{"compound": "Re2Co3B3C2", "space_group": "Imm2", "method": "PBE", "unit-cell parameter a [Å]": 2.771, "b-axis length [Å]": 14.78, "c [Å]": 4.448}
{"compound": "HfTaSe4", "space_group": "P2/m", "system": "+2.4% biaxial strain in the (100) plane", "method": "PBE+D3(BJ)", "remark": "without LO-TO splitting", "highest optical phonon frequency at Γ [cm-1]": 234}
{"compound": "Al2GaN3", "space_group": "Pmmn, orthorhombic", "method": "PBEsol", "mass per unit volume [g/cm3]": 5.294, "avg. NN distance r_NN [Å]": 2.033, "unit-cell parameter a [Å]": 2.904, "b-axis length [Å]": 4.102, "c [Å]": 8.728, "average nearest-neighbor distance at the 6-coordinate Ga site [Å]": 2.086}
{"compound": "CuPt-type AlInP2", "system": "at 1 GPa", "method": "GW (G0W0@PBEsol)", "calculated E_g [eV]": 1.94, "measured": "In0.5Al0.5P (zincblende random alloy, F-43m): smallest direct gap = 2.6 eV (film, low-temperature optical absorption)"}
{"compound": "AlB5N3As3", "space_group": "C2, monoclinic", "system": "on the lattice of AlB5N3P3", "method": "HSE06@PBE", "calculated E_g [eV]": 1.42}
{"compound": "MoWSeTe3", "space_group": "P3m1, trigonal", "system": "at 1 GPa", "method": "GW (G0W0@PBE)", "remark": "doubtful", "calculated minimum vertical band gap [eV]": 1.073}
{"compound": "SbPbBiO6", "space_group": "P312, trigonal", "method": "MACE-MPA-0 (machine-learned potential)", "bulk elastic modulus [GPa]": 80}
{"compound": "matlockite-type CaFBr", "method": "r²SCAN+D3(BJ)", "remark": "doubtful: it includes the strain energy of another functional's geometry", "formation energy from the elements [eV/atom]": -3.43}
{"compound": "GaMnPt2", "space_group": "Fm-3m, cubic", "method": "r2SCAN", "electronic density of states near the Fermi level (within about 0.2 eV) [states/eV per atom]": 0.451, "average band velocity magnitude at E_F [10⁵ m/s]": 7.494, "spin polarization P close to the Fermi level [%]": -17.73, "maximum atom-resolved spin moment [μ_B]": 4.038}
{"compound": "NbMnP2", "space_group": "P-3m1, trigonal", "system": "on the lattice of MnVP2", "method": "WC", "magnetization M [Bohr magnetons per atom]": 0.28}
{"compound": "Sr2CoCr2O6", "space_group": "I4/mmm", "method": "PBE+U", "maximum atom-resolved spin moment [μ_B]": 3.530}
{"compound": "fcc copper", "method": "SevenNet-0 (machine-learned potential)", "bulk elastic modulus [GPa]": 143, "measured": "bulk modulus = 139 GPa (single crystal, from elastic constants)"}
{"compound": "ZnHgSeTe", "space_group": "P3m1, trigonal", "method": "PBE", "remark": "doubtful", "C44 [GPa]": 15.60, "VRH Poisson's ratio": 0.342, "aggregate compressional wave velocity V_P [km s⁻¹]": 3.176, "transverse wave speed c_T in a polycrystalline solid [km s⁻¹]": 1.556, "Debye temperature from elastic wave velocities [K]": 168.4}
{"compound": "ZnMgTe2O8", "space_group": "P2, monoclinic", "method": "PBE", "electron band mass [m_0]": 0.26}
{"compound": "Bi3AuGa2", "space_group": "P6/mmm, hexagonal", "method": "PBE", "formation energy from the elements [eV/atom]": 0.09}
{"compound": "Mo3Ti3Si5", "space_group": "Cm, monoclinic", "method": "PBE", "formation energy from the elements [eV/atom]": -0.33}